Calculated properties

At the PBE level, the (010) BaZrFe₄P₄ surface (C2/m) (d_slab = 5.7 Å) (remark: doubtful) shows an average distance from each atom to its closest neighbor of 2.273 angstrom, a slab thickness between the outermost nuclei of 5.600 angstrom and a shortest interatomic distance d_min of 2.085 angstrom.
At the HSE06@PBE level, a sheet of InGaSe₂ (Pm) (2L) shows a calculated min. direct gap of 1.885 eV.
According to vdW-DF-cx, a sheet of Hf2Zr3S10 (C2/m) (2 layers) has a conduction band minimum below the vacuum level of 5.27 eV.
According to LDA, the (001) δ′-Ti₂N surface (d_slab = 6.7 Å) has a workfunction of 3.74 eV.
According to PBE+rVV10L, TaMoN₂ (P-3m1) has a calculated energy band gap of 0.00 eV.
According to LDA, a sheet of Ge₂PBr (Pmn2₁) (1L) has a conduction band minimum below the vacuum level of 4.33 eV.
According to AM05, a neutral cesium monovacancy in Cs₂ScAgCl₆ (Fm-3m) (30-atom supercell) has a M_tot per cell of 1 μ_B and a largest single-site spin moment (m_max) of 0.124 μ_B.
When SnSe (orthorhombic (GeS-type, Pnma)) is measured, the electron affinity is 4.03 eV ((100) face, photoemission plus optical absorption). According to rVV10, a sheet of alpha-SnSe (1L) has a conduction band minimum below the vacuum level of 3.55 eV.
According to r2SCAN, a (100) film of PdSi (about 11 Å thick) has a DOS within ~0.2 eV of EF of 0.388 states/eV per atom.
At the LDA level, a chromium substitutional on niobium in SnNbS₄ (P3m1) (1 in every 4 substituted) (remark: doubtful: it includes the strain energy of another functional's geometry) shows a substitution energy E_sub of 1.82 eV.
At the PBEsol level, a neutral scandium antisite on the germanium site in ScAuGe (P6₃mc) (36-atom supercell) (remark: doubtful: the average over energy may be far from the value at the Fermi level itself, and can even change the other way) shows a DOS within ~0.4 eV of EF of 0.309 states/eV per atom.
According to r2SCAN, MnS (R-3m) has a calculated max. energy gap near EF of 1.429 eV and a calculated occupied-unoccupied gap of 1.429 eV.
According to PW91, a neutral Se vacancy in a sheet of WSe2 (36-atom cell, W-rich) (remark: doubtful: it includes the strain energy of another functional's geometry) has an E_f of 1.53 eV.
At the vdW-DF-cx level, a sheet of PdNb₂S₆ (C2/m) (2L) shows a cleavage energy Ecl of 0.44 J/m².
At the RPBE level, Mg₂Al₃InS₈ (R-3m) shows a formation energy per atom of -1.06 eV atom⁻¹.
At the LDA level, InAlNSb (R3m) shows a DOS within ~0.2 eV of EF of 0.250 states/eV per atom.
In experiments on GeO2 (P3221), the volume is 13.54 Å³/atom (298 K, diffraction). At the PBEsol level, α-quartz GeO₂ shows a cell volume per atom of 13.6 Å3/atom.
At the r2SCAN level, the (100) SnSiO₄ surface (Pmn2₁) (d_slab = 7.4 Å) shows an E_vac − E_VBM of 6.72 eV.
At the PBE+D3 level, the (11-20) InGaAsSb surface (P3m1) (d_slab = 4.3 Å) shows an E_vac − E_VBM of 5.18 eV.
At the PBEsol level, the (001) surface of Zr2TiC3 (Immm) (19.5 Å film) shows a workfunction of 3.19 eV.
At the rev-vdW-DF2 level, the (10-10) AuCuSn₂ surface (P-3m1) (d_slab = 11.2 Å) shows a calculated energy band gap of 0.00 eV.
At the LDA level, SnPtS₂Se₂ (Pm) shows a calculated max. energy gap near EF of 0.219 eV and a calculated occupied-unoccupied gap of 0.219 eV.
According to PBE, a neutral Te vacancy (next to 3 Ca and 3 Mn) in CaMn2Te3 (P-3m1) (24-atom cell) (remark: not the ground state) has a DOS within ~0.4 eV of EF of 0.301 states/eV per atom, a DOS spin polarization near EF of -49.03 %, a M_tot per cell of 37.96 μ_B and a largest single-site spin moment (m_max) of 4.734 μ_B.
According to PBEsol, InGa2P3 (I-4m2) has an a-axis length of 3.941 angstrom and a unit-cell parameter c of 16.82 angstrom.